Computed values

hybrid DFT (HSE06) run on MnRh2Sb (Fm-3m), on the lattice of MnCo2Sb finished: net magnetic moment μ = 1.41 Bohr magnetons per atom
DFT (r2SCAN) run on zincblende BP (F-43m), +3% shear strain between [110] and [001] (remark: without LO-TO splitting) finished: highest Γ-point phonon frequency = 836 cm⁻¹ [expt.: unstrained BP (zinc blende, F-43m): highest zone-centre phonon = 794 cm⁻¹ (300 K, Raman scattering)]
SCAN run on ZrAuZnSn (Pmmm) finished: cell volume per atom = 18.6 Å3/atom
DFT-PBEsol run on In2Ga2As3Sb (P3m1), -1% biaxial strain in the (0001) plane (remark: without LO-TO splitting) finished: highest Γ-point phonon frequency = 246 cm⁻¹
DFT-PBEsol run on Y3Li2Ag (P4/mmm) finished: ΔHf = -0.02 eV per atom
DFT-PBEsol run on TiCuZnGa (Pmmm) finished: electronic density of states near the Fermi level (within about 0.2 eV) = 0.678 states/eV per atom, mean carrier speed at the Fermi energy = 3.727 10⁵ m/s, G_Hill = 58.98 GPa, Hill Young's modulus EH = 153.6 GPa, Drude plasma energy ħω_p averaged over directions = 4.694 eV, product of resistivity and electron mean free path, averaged over directions = 9.945 10⁻¹⁶ Ω m²
TASK run on Sr2ScSbO6 (I4/m) (remark: doubtful) finished: directional harmonic mean hole mass ⟨1/mh*⟩⁻¹ = 1.800 m_e
DFT (r2SCAN) run on HfZn3 (P63/mmc) finished: electronic density of states near the Fermi level (within about 0.2 eV) = 0.396 states/eV per atom
DFT-PBEsol run on Rh3Au (Pm-3m) finished: electronic density of states near the Fermi level (within about 0.4 eV) = 1.683 states/eV per atom, DOS spin polarization near EF = -2.24 %, G_Hill = 98.58 GPa, Hill Young's modulus EH = 262.0 GPa, highest Gamma-point phonon wavenumber of the calculated cell = 216.4 cm⁻¹, max. atomic spin moment ms = 0.109 μB
hybrid DFT (HSE06) run on SnWSSe3 (P3m1), on the lattice of TiWSSe3 finished: electronic density of states near the Fermi level (within about 0.2 eV) = 0.153 states/eV per atom
r2SCAN+D3(BJ) run on As2O3 (P31c), at 10 GPa finished: calculated band gap = 2.73 eV [expt.: As2O3 (phase not stated) at ambient pressure: band gap = 4.0 eV (approximate value)]
DFT (r2SCAN) run on ScNbCo4 (F-43m), -1% biaxial strain in the (110) plane finished: electronic density of states near the Fermi level (within about 0.2 eV) = 1.224 states/eV per atom, E_strain = 3.087 meV per atom, direction-averaged in-plane stress σip (positive for tension) = -4.070 GPa
DFT-PBEsol run on LuNi4Sn (Cmmm) finished: ΘD (elastic) = 357.8 K
hybrid DFT (HSE06) run on InScO3 (R3c) finished: calculated band gap = 4.40 eV
Stillinger-Weber (force field) run on CdHgSeTe (Pm) finished: G_Hill = 19.89 GPa, Hill Young's modulus EH = 52.28 GPa, ν (Hill average) = 0.314, longitudinal sound velocity vl (polycrystalline) = 3.237 km s⁻¹, polycrystalline shear wave velocity = 1.685 km s⁻¹, ΘD (elastic) = 179.1 K
DFT (LDA) run on TaNbV2N4 (Pmm2) finished: electronic density of states near the Fermi level (within about 0.2 eV) = 0.144 states/eV per atom
optB88-vdW run on PdAl2 (Fm-3m), +3.6% biaxial strain in the (001) plane, other dimensions held finished: calculated band gap = 0.00 eV
PET-OMat-S (machine-learned potential) run on Hf3Sc3Ru4Ga2 (I4/mmm) finished: polycrystalline shear wave velocity = 2.732 km s⁻¹, ΘD (elastic) = 348.7 K
hybrid DFT (HSE06) run on InGa2AlAs4 (I-42m) finished: mass per unit volume = 4.980 g/cm^3, avg. NN distance rNN = 2.481 Å, length of lattice vector a = 5.784 Å, cell parameter along the c axis = 11.58 Å, average nearest-neighbor distance at the 4-coordinate As site = 2.507 Å
r2SCAN+SOC run on V4ZnC2S (P-6m2) finished: ΔHf = -0.67 eV per atom
DFT (LDA) run on Y3CuIn2Al3 (P-62m) finished: electronic density of states near the Fermi level (within about 0.2 eV) = 0.459 states/eV per atom
DFT (r2SCAN) run on PbN3Cl (P21/m), +2.4% uniaxial strain along [001] finished: length of lattice vector a = 5.406 Å, unit cell dimension b = 4.192 Å, cell parameter along the c axis = 7.780 Å, mass per unit volume = 5.457 g/cm^3, avg. NN distance rNN = 1.845 Å, shortest center-to-vertex distance in the Cl coordination polyhedron = 2.968 Å
DFT-PBEsol run on ZrAuZn (I4mm) finished: cell volume per atom = 17.3 Å3/atom
DFT-PBEsol run on CsGaTe2 (C2) finished: lowest optical-branch frequency at the BZ center (negative for an imaginary mode) = 20.69 cm⁻¹, relative permittivity εr (electronic contribution, averaged over directions) = 4.864, long-wavelength refractive index n∞ averaged over polarisation directions = 2.205